DFT results

Hf8NbTe7Se32 (C2/m, no. 12) was studied in vdW-DF-cx, where its calculated band gap Eg equals 0.0 eV.
The (10-12) surface of ScNi2Ge (P6_3/mmc, no. 194) (no spin) was studied in r²SCAN, where its surface energy σ equals 1.7 J/m^2.
A dilute Pt solute in Mn3Co8Si5 (Pm-3m) was studied in r²SCAN, where its Pt solution enthalpy equals -0.37 eV, its solution energy of Pt at the solubility limit equals 0.72 eV and its misfit volume of Pt equals 8.5 Å^3.
FePd6In (P4/mmm) was studied in r²SCAN, where its density ρ equals 11.05 g/cc, its E_compound − E_competing phases equals 18 meV per atom, its E_coh equals 4.26 eV atom⁻¹ and its total density of states (TDOS) at EF equals 0.58 per eV per atom.
Pb2TeSe (R-3m) was studied in r2SCAN+rVV10, where its density ρ equals 8.17 g/cc, its E_compound − E_competing phases equals 8 meV per atom and its E_coh equals 3.40 eV atom⁻¹.
CuHg2InSe4 (I-42m) was studied in HSE06+D3, where its V/N equals 26 Å³/atom.
Within r2SCAN+rVV10, Zr4AsTe5 (C2/m, no. 12) is found to have a B0 of 57 GPa.
La2ZnTiO6 (P21/c) was studied in HSE, where its calculated min. direct gap equals 4.75 eV, its calculated Eg (with SOC) equals 4.74 eV, its density ρ equals 6.56 g/cc and its E_compound − E_competing phases equals 25 meV per atom. When La2ZnTiO6 (P21/c) is measured, the band gap is 3.9 eV (powder, diffuse reflectance).
Pt5Ga3 (Cmmm, no. 65) was studied in r²SCAN, where its ΔEf equals -0.6 eV atom⁻¹.
Ag24CuSb7O32 (P1, no. 1) was studied in r²SCAN, where its rigidity modulus equals 20 GPa and its modulus of elasticity in tension equals 57 GPa.
magnesium zirconate (R-3, no. 148) was studied in r2SCAN+rVV10, averaged at 300 K, where its average hole effective mass equals 3.68 m_0.
Within r²SCAN, Sc15MnC8 (P3m1, no. 156) is found to have a maximum on-site magnetic moment of 3.47 μB, a magnetization of 0.10 T, an absolute value of the spin polarization at EF of 45 % and an energy advantage of parallel spin alignment over the best alternative arrangement of 21 meV per magnetic atom.
Within r²SCAN, the carbon interstitial in Mg6Zn7 (R-3m, no. 166) is found to have a C–host binding energy for a single guest atom of -2.04 eV, a ΔV_rel(C_i) of 4.0 Å^3 and a net spin moment change of the simulation cell after inserting one carbon atom of 0.00 μB.
aluminum tantalate (C2/m, no. 12) was studied in HSEsol, where its calculated band gap Eg equals 5.8 eV.
Within r2SCAN with independent particles and HSE06's gap, at long wavelengths, CuAu-ordered Ga2AsP (gap: HSE06, wavelength: 589, thickness: 500) is found to have a long-wavelength refractive index (IPA) of 3.11 and an IPA birefringence Δn(0) in the static limit of 0.003.
Sn2(BF4)F3 (Pnma) was studied in an optimally tuned hybrid with spin-orbit coupling, where its calculated band gap Eg equals 7.5 eV.
MnCo5 (Cmmm) was studied in r²SCAN, where its density ρ equals 8.55 g/cc, its E_compound − E_competing phases equals 76 meV per atom, its E_coh equals 4.48 eV atom⁻¹ and its total density of states (TDOS) at EF equals 0.67 per eV per atom.
The (0 1 0) surface of Ti3Nb13 (Amm2, no. 38) was studied in r²SCAN, where its surface energy σ equals 2.1 J/m^2.
Within r2SCAN+rVV10, Sc5S2 (C2/c, no. 15) is found to have a V/N of 20 Å³/atom.
Within r2SCAN+rVV10, K2TeCl4 (I4/mmm, no. 139) is found to have a V/N of 30 Å³/atom.
Within r²SCAN, the (110) surface of ErFe5Al7 (Imm2) is found to have a surface energy σ of 1.9 J/m^2.
Within band alignment in G0W0 (on r2SCAN's bands), the (1 1 0) surface of Zn3BeS4 (I-42m, no. 121) is found to have an IP (G0W0) of 7.50 eV.
Within HSE, Ca4CdSe5 (R3m, no. 160) is found to have a calculated band gap Eg of 2.5 eV.
Within r²SCAN, AuPN2 (Fdd2) is found to have a ΔEf of 0.2 eV atom⁻¹.
Within RPBE, the (11-20) surface of Fe2Co2Ge (R-3m, no. 166) (slab: large) is found to have a RPBE-calculated hydrogen adsorption energy ΔE_H* of -0.55 eV, a RPBE-calculated nitrogen adsorption energy ΔE_N* of -0.36 eV and a hydrogen adsorption energy minus nitrogen adsorption energy calculated with the RPBE functional of -0.197 eV.
Cu3PTe4 (I-42m) was studied in HSE, where its calculated band gap Eg equals 0.0 eV.
Substitutional manganese on the tin site in Sn2GeSi (I-42d, no. 122) was studied in the study of a defect (r2SCAN, against HSE06's band edges), where its defect formation energy at mid-gap under the most favorable growth conditions equals 1.56 eV.
Ba4ZrO6 (I4/mmm, no. 139) was studied in r²SCAN, where its B0 equals 93 GPa.
Within r²SCAN, Sc2ZrAg2Cd (P4/mmm, no. 123) is found to have a rigidity modulus of 34 GPa and a modulus of elasticity in tension of 91 GPa.
Within r²SCAN, a neutral nitrogen vacancy defect in Nb3Al2N (P4_132, no. 213) is found to have a change in total supercell magnetisation on introducing a vacancy of 0.00 μB.
Within r2SCAN+rVV10, Rh2CuSn2 (Pmma, no. 51) is found to have a transport spin polarisation Pt (negative for minority spin) of 0.00 %, a root mean square Fermi velocity of 5.53 10⁵ m/s, a smallest principal plasma frequency of 3.43 eV, a resistivity–MFP product of 13.9 10⁻¹⁶ Ω m², a ρλ figure of merit along the optimum axis of 9.1 10⁻¹⁶ Ω m² and a highest ρλ among the transport axes of 20.3 10⁻¹⁶ Ω m².
Interstitial Se in YAl3N4 (Cm) was studied in r²SCAN (remark: with the framework broken), where its Se–host binding energy for a single guest atom equals -1.73 eV.